## tetragonal YGaSi2 (space group No. 123), in the unit cell of YGaAl2
PBEsol+SOC results
remark: doubtful
mean carrier speed at the Fermi energy: 6.879 10⁵ m/s

## orthorhombic BeZnTe2 (space group No. 31)
MS0 results
formation energy: -0.4 eV/atom

## PtIr2Cu3 (space group P-6m2), +1.5% biaxial strain in the (0001) plane
optB88-vdW results
density of states within about 0.2 eV of the Fermi energy: 1.178 states/eV per atom
energy relative to the unstrained structure: 8.474 meV atom⁻¹
mean biaxial stress (tension positive): 6.054 GPa

## trigonal SnGeCO6 (space group No. 149)
revPBE0 results
calculated bandgap: 3.5 eV

## moissanite-6H (SiC)
PBEsol results
εs: 11
measured: static permittivity = 10 (6H, 300 K)

## rhombohedral CNH6F (space group No. 160), (0001)-plane biaxial strain: +1.5%, cell clamped out of plane
PBEsol+D3(BJ) results
calculated bandgap: 6.2 eV

## SnPbSi2CGe3 (space group Cm)
r2SCAN results
density of states within about 0.2 eV of the Fermi energy: 0.071 states/eV per atom

## trigonal SrCaAu2Ga2 (space group No. 164)
PBEsol results
formation energy: -0.7 eV/atom

## trigonal ordered PtSe1.5Te0.5 (space group No. 156), under uniaxial strain of +2% in the [1-100] direction, other dimensions fixed
r²SCAN+D3(BJ) results
remark: without LO-TO splitting
highest Γ-point phonon frequency: 219 cm^-1

## Ta2CrCo (space group Fm-3m)
PBEsol results
lowest q = 0 optical phonon frequency ν_opt (minus sign if imaginary): 161.7 cm^-1

## cubic AuCu4In (space group No. 216)
HSE06 results
atomic volume: 14 Å^3/atom

## triclinic LuMoO4Cl (space group No. 2)
BEEF-vdW results
atomic volume: 18 Å^3/atom

## monoclinic In3GaPSb3 (space group No. 6)
SOGGA results
calculated bandgap: 0.0 eV

## AlB2-type MgB2, under uniaxial strain of +1.5% in the [11-20] direction
HSE06 results
remark: without LO-TO splitting
highest Γ-point phonon frequency: 731 cm^-1

## BaAgSn3 (space group I4mm)
HSE06 results
lowest q = 0 optical phonon frequency ν_opt (minus sign if imaginary): 53.69 cm^-1

## Cu2SnSiO6 (space group Pmm2), +2.25% shear strain between [100] and [010]
PBEsol+DMFT results
remark: not the ground state
calculated bandgap: 2.7 eV

## cubic Ba2MgH6 (space group No. 225)
PBEsol+D3(BJ) results
remark: without LO-TO splitting
highest Γ-point phonon frequency: 1221 cm^-1

## TiNiGe (space group P-6m2)
HSE06 results
atomic volume: 14 Å^3/atom

## trigonal CdPb2Se3 (space group No. 164)
SevenNet-l3i5 (machine-learned potential) results
single-crystal elastic constant C44: 25.49 GPa
Hill-averaged Poisson ratio: 0.336
longitudinal acoustic velocity (polycrystalline average): 3.225 km/s
transverse acoustic velocity vT in polycrystalline form: 1.604 km/s
elastic Debye temperature θD: 177.1 K

## tetragonal CuGaAl (space group No. 129)
PBEsol results
lowest q = 0 optical phonon frequency ν_opt (minus sign if imaginary): 111.6 cm^-1
e-ph resistivity at 300 K (I ∥ ab): 5.611 μΩ cm
e-ph resistivity at 300 K (I ∥ c): 6.194 μΩ cm
EPC constant λ: 0.334
electron mean free path (EMFP) at 300 K: 16.97 nm

## cubic ordered Mg0.25Zn0.75Te (space group No. 215)
evGW0@r²SCAN results
calculated bandgap: 2.7 eV
measured: Mg0.25Zn0.75Te (alloy, F-43m): band gap = 2.4 eV (UV-vis-NIR transmittance)

## monoclinic Y2ScNa3O6 (space group No. 12)
MACE-MPA-0 (machine-learned potential) results
remark: without LO-TO splitting
highest Γ-point phonon frequency: 484 cm^-1

## monoclinic SrGaTaS5 (space group No. 15)
PBEsol results
remark: without LO-TO splitting
highest Γ-point phonon frequency: 466 cm^-1

## KAuSi2 (space group P4/mmm)
GW (G₀W₀@HSE06) results
calculated minimum direct band gap: 1.651 eV